DFT results

CaIrO₃ [P6₃22] ((0001) in-plane biaxial strain of +1%) was studied in OFR2, where its average volume per atom equals 13.6 Å^3/atom. In the lab, unstrained CaIrO3 (Cmcm) shows a volume of 11.29 Å³/atom (2 K, diffraction).
Within GGA-PBEsol, LaPtIn₄Ga₂ [P4/mmm] ((001) in-plane biaxial strain of -1.5%) is found to have an average volume per atom of 22.0 Å^3/atom.
Sr₄CrFeO₆ [C2/m] (uniaxial strain ∥ [001]: -0.8%) was studied in GGA-PBEsol (remark: doubtful), where its strain energy per atom equals 0.707 meV atom⁻¹ and its σ_uniaxial (tensile > 0) equals -1.688 GPa.
Within GGA-PBEsol, K₂ZnSnSe₄ [I4̄2m] is found to have a formation enthalpy of -0.82 eV atom⁻¹.
Within B3LYP, BBr₃ [P6₃/m] (external pressure of 8 GPa) is found to have a calculated E_g (direct) of 4.678 eV.
SiP₂O₇ [P6₃/m] was studied in revTPSS, where its average electron effective mass equals 0.53 m_e.
Li₇TaO₆ [R3] ((101̄0) in-plane biaxial strain of -0.5%) was studied in r²SCAN, where its calculated VBM–CBM gap equals 4.98 eV.
W4CoGaS8 [F-43m] (on the lattice of Cr4CoGaS8) was studied in GGA-PBEsol, where its average nearest-neighbour interatomic distance equals 2.194 angstrom and its mean distance between the tungsten site and the 6 closest atoms equals 2.435 angstrom.
Within HSE, ordered Si₀.₅Sn₀.₅ [P6₃mc] is found to have a calculated E_g (direct) of 0.776 eV and an optical transition energy (median) of 3.774 eV.
Within HSE, InGa5P2As4 [Pm] (-1.2% biaxial strain in the (001) plane) is found to have an average volume per atom of 22.5 Å^3/atom.
ScAlSi₂ [P3̄m1] (constrained to the YAlSi₂ lattice) was studied in r²SCAN, where its elastic constant C33 equals 80.10 GPa, its elastic constant C44 equals 25.94 GPa, its Poisson's ratio (Voigt–Reuss–Hill average) equals 0.271, its longitudinal wave velocity of the polycrystalline aggregate equals 6.006 km s⁻¹, its polycrystalline transverse sound velocity equals 3.367 km s⁻¹ and its Θ_D (elastic) equals 413.4 K.
CrIr2Ni9 [P4/mmm] was studied in SevenNet-l3i5 (machine-learned potential) (remark: without LO-TO splitting), where its highest-frequency Γ mode without LO–TO splitting equals 299 1/cm.